Calculated properties

At the HSE06 level, H1 S1 Y1 [P6<sub>3</sub>/mmc] ((11-20)-plane biaxial strain: +2%, cell clamped out of plane) shows a mean distance to the nearest neighbour of 2.412 Å, a shortest distance from Y to its first shell of neighbours of 2.180 Å and a longest distance from Y to its first shell of neighbours of 2.205 Å.
According to HSE06, As3 Ga2 In1 [Imm2] has a calculated smallest direct gap of 0.718 eV.
According to MACE-MPA-0 (machine-learned potential), Y4CuZn [P4/mmm] has a shear modulus (Hill average) of 26.28 GPa, a Young's modulus (Hill average) of 67.35 GPa, an elastic constant C11 of 86.76 GPa, an elastic constant C12 of 33.48 GPa, an elastic constant C13 of 38.80 GPa and an elastic constant C33 of 67.95 GPa.
At the r2SCAN level, Al4 Pb1 [I4/m] (remark: without LO-TO splitting) shows a highest zone-center phonon of 271 cm⁻¹.
At the PET-OMAD-S (machine-learned potential) level, ordered Hf<sub>0.25</sub>Zr<sub>0.75</sub>Ag<sub>2</sub> [Immm] (using the HfZr<sub>3</sub>Pd<sub>8</sub> cell parameters) (remark: without LO-TO splitting) shows a highest zone-center phonon of 231 cm⁻¹.
At the PBEsol level, KRuO3 [P21/m] (remark: doubtful) shows a formation energy of -1.25 eV per atom.
At the r²SCAN+D4 level, B2S2O9 [C2] shows a calculated band gap of 7.79 eV.
At the HSE06 level, Ag2 Si1 Te4 Zn1 [I-42m] shows a hole mass (harmonic mean over directions) of 0.237 m_e.
At the HSE06 level, ordered YGa<sub>0.5</sub>Al<sub>0.5</sub> [P4/mmm] (remark: without LO-TO splitting) shows a highest zone-center phonon of 230 cm⁻¹.
At the HSE06 level, Ge2 Pb1 Se1 Te2 [P3m1] (remark: doubtful: it includes the strain energy of another functional's geometry) shows a formation energy of -0.21 eV per atom.
According to PBEsol, Cd1 Na1 Rb1 Te2 [I-4m2] (remark: doubtful) has a mean electronic relative permittivity of 6.354 and a long-wavelength refractive index (mean over directions) of 2.521.
At the BEEF-vdW level, Cd3PCl3 [Pm] shows a calculated smallest direct gap of 1.240 eV.
At the PBEsol+D3 level, Ba1 Cu1 Sn3 [I4mm] (remark: doubtful: it includes the strain energy of another functional's geometry) shows a formation energy of -0.44 eV per atom.
At the LDA level, As1 Bi1 Mg1 O4 [Cm] shows a hole mass (harmonic mean over directions) of 3.243 m_e.
According to r²SCAN+rVV10, Co1 Ru1 Sc1 Zr1 [F-43m] (using the ScZrRuIr cell parameters) has a magnetic moment of 0.13 μB per atom.
At the rVV10 level, Ca2 Cl2 Mn1 O2 [I4/mmm] shows a density of states within about 0.2 eV of the Fermi level of 0.346 states/eV per atom, a spin polarisation near the Fermi level of -51.93 % and a largest spin moment on one atom of 3.050 μB.
According to PBEsol, SrGaP [P4/nmm] (on the lattice of SrSnP) (remark: without LO-TO splitting) has a highest zone-center phonon of 353 cm⁻¹.
According to HSE06, Ag1 Au1 Pt1 Y1 [I-4m2] has a lowest optical phonon at the zone centre (negative if imaginary) of 89.75 cm⁻¹.
At the DD-RSH-CAM level, aluminium nitride (AlN) [P4<sub>2</sub>/mnm] (at p = 12 GPa) shows a calculated smallest direct gap of 6.485 eV. In experiments on AlN (F-43m), the smallest direct gap is 5.93 eV (film, spectroscopic ellipsometry).
According to PBEsol, Al2 Au1 I1 S3 [Cm] (remark: without LO-TO splitting) has a highest zone-center phonon of 448 cm⁻¹.
At the HSE06 level, half-Heusler YNiBi (at p = 8 GPa) shows a calculated smallest direct gap of 1.549 eV.
According to SCAN, Sc2InN3 [I4/mmm] (+1.5% biaxial strain in the (001) plane) has a volume of 12.1 Å³ per atom.
At the PET-OMat-S (machine-learned potential) level, Co2 Ge3 Pt1 Ti3 [R32] shows a shear modulus (Hill average) of 68.12 GPa, a Young's modulus (Hill average) of 178.9 GPa, a highest zone-centre vibration of the computed cell of 286.5 cm⁻¹, an energy of mixing from TiPtGe and TiCoGe in the P-6m2 structure of -7.208 meV/atom, a Poisson's ratio (Hill average) of 0.314 and a longitudinal speed of sound in a polycrystal of 5.379 km/s.
According to HSE06, ilmenite-type zinc metasilicate [R-3] has a lattice constant a of 4.744 Å, a lattice constant c of 13.81 Å, a density of 5.236 g/cm³, a mean distance to the nearest neighbour of 1.811 Å, a shortest distance from Si to its first shell of neighbours of 1.770 Å and a longest distance from Si to its first shell of neighbours of 1.806 Å. Measurements on it find a = 4.746, c = 13.757 Å (ilmenite) and a density of 5.253 g/cm³ (ilmenite, X-ray density, powder X-ray diffraction).
At the HSE06 level, Cu3As2O8 [P-1] (remark: not the ground state) shows a largest spin moment on one atom of 0.788 μB.
At the PBEsol level, Ag1 La2 Na1 Te4 [P2/m] shows a volume of 31.4 Å³ per atom.
According to r2SCAN, Al1 Nb4 O16 Sb3 [P1] has a static dielectric constant of 24.8.
At the LDA level, C3 Ti4 [R3m] shows a density of states within about 0.2 eV of the Fermi level of 0.516 states/eV per atom.
At the r2SCAN level, Au10 In1 Sn1 [C2/m] shows a lowest optical phonon at the zone centre (negative if imaginary) of 31.23 cm⁻¹.
At the r2SCAN level, Al4 Ni1 Pt1 [Cmmm] shows a density of states within about 0.2 eV of the Fermi level of 0.332 states/eV per atom, a shear modulus (Hill average) of 38.01 GPa, a Young's modulus (Hill average) of 104.7 GPa, a Poisson's ratio (Hill average) of 0.377, a longitudinal speed of sound in a polycrystal of 5.193 km/s and a transverse speed of sound in a polycrystal of 2.311 km/s.
At the HSE06 level, ordered CdS<sub>0.75</sub>Te<sub>0.25</sub> [Cm] (under uniaxial strain of -1.5% in the [100] direction) shows a volume of 27.6 Å³ per atom.
According to rSCAN, Au1 Pt2 Zn1 [Pmm2] (using the Pt<sub>2</sub>CuZn cell parameters) has a density of states within about 0.2 eV of the Fermi level of 0.360 states/eV per atom and a mean Fermi velocity of 7.209 10⁵ m/s.